Simulation summary

3C-Ag (111) surface, 4.8 Å thin film by GGA-PBE => average nearest-neighbor distance 2.905 Å, film thickness t from the outermost nuclear positions 2.360 Å, minimum atomic pair distance r_min 2.905 Å
ordered Ge₀.₅SiSn₀.₅C (space group #156), neutral Si-on-Sn antisite (site 2 of 2), pure-element reservoirs, 36-atom supercell by GGA-PBEsol (remark: doubtful: it includes the strain energy of another functional's geometry) => defect formation energy -1.4 eV
In (100) surface (space group #139), 13.4 Å thin film by GGA-PBEsol => average DOS within approximately ±0.2 eV of the Fermi level 0.491 states/eV per atom
SnZnSe₂ (space group #160), nanosheet, 2-layer slab by SevenNet-0+D3(BJ) (machine-learned potential) => cleaving energy 0.3 J m-2
Cs2AgInBr5Cl (space group I4mm) by WC (remark: doubtful: it includes the strain energy of another functional's geometry) => mixing energy relative to Cs₂AgInCl₆ and Cs₂AgInBr₆ in the Fm3̄m structure 2.966 meV/atom
ordered In₀.₂Ga₀.₂Al₀.₆Sb (space group #8) by PET-MAD-S 1.6 (machine-learned potential) => E_form -0.2 eV per atom
HfGa2-type TiAl₂ (001) surface, 12.1 Å thin film by GGA-PBE => γ_surf 1.7 J m-2
Hf3ZrN4 (space group Imm2) by SevenNet-0 (machine-learned potential) => E_form -1.7 eV per atom
hcp Zr (112̄0) surface, 6.4 Å thin film by BLYP => theoretical electronic band gap 0.0 eV; vs measured: bulk Zr (P63/mmc): band gap = 0 eV (a metal, no gap)
CaCo₂S₄ (space group #227) by GGA-PBEsol => hole eff. mass (directional harmonic avg.) 1.528 m_e
AuCuSn₂ (112̄0) surface (space group #149), 7.3 Å thin film by r²SCAN => work function φ 4.3 eV
CdCl₂ (space group #166), nanosheet, 1L by HSE06@PBE => E_vac − E_CBM 3.7 eV